DFT results

Ti2InC MAX phase, at 10 GPa by PBEsol -> ρab (phonon-limited, 300 K) 7.325 μΩ-cm, c-axis ρe-ph at 300 K 32.29 μΩ-cm, λep 0.121, electron mean free path at 300 K 20.17 nm; vs observed: Ti2InC (P63/mmc) at ambient pressure: resistivity 20 μΩ cm (300 K), resistivity 20 μΩ cm (polycrystal, 295 K)
zinc-blende BP [F-43m, #216] by PBE -> cell volume per atom 11.8 Å^3/atom; vs observed: volume 11.77 Å³/atom (diffraction)
α-Ta by PBEsol -> compression modulus 208 GPa; vs observed: bulk modulus 200 GPa (298 K, isothermal)
B3 AlP, biaxially strained by +2% in the (001) plane by GW (G0W0 from PBE) -> theoretical band-gap energy 2.10 eV; vs observed: unstrained AlP (F-43m): band gap 2.45 eV (300 K)
Cd2ZnS3 [Imm2, #44] by PET-OMAD-S (machine-learned potential) -> VRH shear modulus G 21.71 GPa, VRH-averaged elastic modulus E 58.56 GPa, VRH Poisson's ratio 0.349, polycrystalline longitudinal sound velocity 4.459 km/s, shear sound speed (polycrystalline) 2.149 km/s, Debye temperature from elastic constants 253.8 K
NaNCO [R3m, #160], biaxially strained by +2% in the (0001) plane by PBE -> CBM effective mass 0.65 m₀
InAl2PAs2 [I-4m2, #119], (001) plane strained biaxially by +1.5%, remaining dimensions unchanged by B3LYP -> theoretical minimum direct energy gap 2.307 eV
BeZnS2 [P3m1], +3% uniaxial strain along [0001] by WC -> orientationally averaged effective hole mass (harmonic average) 0.523 m₀, strain energy per atom 7.457 meV per atom, uniaxial normal stress (compression negative) 4.947 GPa
rock-salt CaO [Fm-3m, #225], at 12 GPa by GW (G0W0 from PBE) -> theoretical band-gap energy 5.88 eV; vs observed: CaO (Fm-3m) at ambient pressure: band gap 6.9 eV (direct, from optical data)
cubic antiperovskite Na3OI by PBEsol+D3(BJ) -> formation energy from the elements -1.48 eV/atom
TiNi2Al [Fm-3m, #225] by r2SCAN -> average DOS within approximately ±0.2 eV of the Fermi level 0.817 states/eV per atom, mean magnitude of the group velocity on the Fermi surface 3.242 10⁵ m/s, polarization-averaged intraband plasma energy 4.370 eV, direction-averaged ρλ 8.901 10⁻¹⁶ Ω m²
tetragonal PbTiO3 [P4mm, #99], at 8 GPa by PBE -> theoretical band-gap energy 1.64 eV